Computed values

With DFT-PBEsol, we obtain for Mo2WN3 (space group P-6m2) (on the lattice of Mo2CrN3) a density of states within about 0.2 eV of the Fermi level of 0.479 states/eV per atom.

With MEAM (force field), we obtain for MnCoNi$_{2}$ (space group Pmmm) (-3.6% [100] uniaxial strain, lateral dimensions fixed) an energy relative to the unstrained cell of 15.45 meV/atom and a uniaxial stress, positive in tension of -12.92 GPa.

Calculations on Ni$_{3}$Sb (space group R$\bar{3}$m) with PET-OMat-S (machine-learned potential) yield a lowest optical phonon at the zone centre (negative if imaginary) of 104.2 cm⁻¹.

Calculations on rutile TiO$_{2}$ with GFN1-xTB (tight binding) yield a calculated smallest direct gap of 1.492 eV. In the lab, it shows a smallest direct gap of 3.2 eV (rutile).

With DFT-r2SCAN, we obtain for PbAl2ZrO6 (space group R32) a formation energy of -2.8 eV per atom.

With DFT-r2SCAN, we obtain for ZrTiPd$_{2}$Si$_{4}$ (space group Pm) (ε$_{biax}$ = -2% in the (100) plane) a volume of 15 Å³ per atom.

With DFT-PBEsol, we obtain for ZrHfO4 (space group I-4m2) (on the lattice of ZrTiO4) (remark: without LO-TO splitting) a highest zone-center phonon of 744 cm⁻¹.

Calculations on pyrite-type CdSe2 (space group Pa-3) with DFT-PBEsol yield a formation energy of -0.3 eV per atom.

Calculations on BiCuSeO (space group P4/nmm) (ε$_{biax}$ = -1% in the (110) plane) with vdW-DF yield an energy relative to the unstrained cell of 1.410 meV/atom and a mean in-plane stress, positive in tension of -1.175 GPa.

With DFT-PBEsol, we obtain for Li$_{4}$ZrO$_{4}$ (space group Cmcm) a volume of 11 Å³ per atom.

With DFT-PBEsol, we obtain for AgNa$_{4}$Cl$_{5}$ (space group Immm) (ε$_{biax}$ = -4.5% in the (001) plane) a calculated band gap of 2.5 eV.

With HSE06@PBE, we obtain for hexagonal ZnSe (ε$_{biax}$ = +2% in the (0001) plane) a calculated smallest direct gap of 2.293 eV. Experiment gives unstrained ZnSe (wurtzite, P63mc) a band gap of 2.8 eV (300 K, direct).

With CHGNet 0.3.0 (machine-learned potential), we obtain for ordered Hf$_{0.25}$Ti$_{0.75}$O$_{2}$ (space group Cmmm) (ε$_{biax}$ = +1.5% in the (010) plane) a volume of 11 Å³ per atom.

Calculations on fluorite-type CoSi$_{2}$ (space group Fm$\bar{3}$m) (-1.2% [111] uniaxial strain) with DFT (LDA) yield a density of states within about 0.2 eV of the Fermi level of 0.331 states/eV per atom, a mean Fermi velocity of 7.628 10⁵ m/s, an energy relative to the unstrained cell of 1.507 meV/atom and a uniaxial stress, positive in tension of -3.260 GPa.

With DFT-PBEsol, we obtain for InGaAs2 (space group P3m1) (+1.5% biaxial strain in the (11-20) plane, other dimensions held) an energy relative to the unstrained cell of 4.802 meV/atom and a mean in-plane stress, positive in tension of 2.055 GPa.

With WC, we obtain for Ni$_{3}$In$_{2}$PBr (space group R3m) (ε$_{biax}$ = +1% in the (0001) plane) a calculated band gap of 0.0 eV.

With MACE-MPA-0 (machine-learned potential), we obtain for EuCO$_{3}$ (space group R3m) a lowest optical phonon at the zone centre (negative if imaginary) of 92.49 cm⁻¹.

With WC, we obtain for roquesite (CuInS$_{2}$) a volume of 21 Å³ per atom. In experiments on CuInS2 (I-42d), the volume is 21.04 Å³/atom (diffraction).

With DFT (LDA), we obtain for rock-salt TiN (space group Fm$\bar{3}$m) (remark: without LO-TO splitting) a highest zone-center phonon of 554 cm⁻¹.

Calculations on AgCrSe2 (space group R3m) (+1% biaxial strain in the (0001) plane) with CHGNet 0.3.0 (machine-learned potential) yield an energy relative to the unstrained cell of 0.324 meV/atom and a mean in-plane stress, positive in tension of 0.244 GPa.

Calculations on IrPdSi$_{2}$ (space group Pmn2$_{1}$) with rSCAN yield a density of states within about 0.2 eV of the Fermi level of 0.157 states/eV per atom.

With DFT-PBE, we obtain for Sc2In3AlN6 (space group Fmmm) an electron effective mass of 0.12 electron masses.

Calculations on PrNi$_{3}$Ga$_{9}$ (space group R32) with DFT-PBE yield a formation energy of -0.4 eV per atom.

With PBE+U, we obtain for Gd$_{2}$Ir$_{5}$B$_{4}$ (space group Pbam) a magnetic moment of 1.3 μB per atom.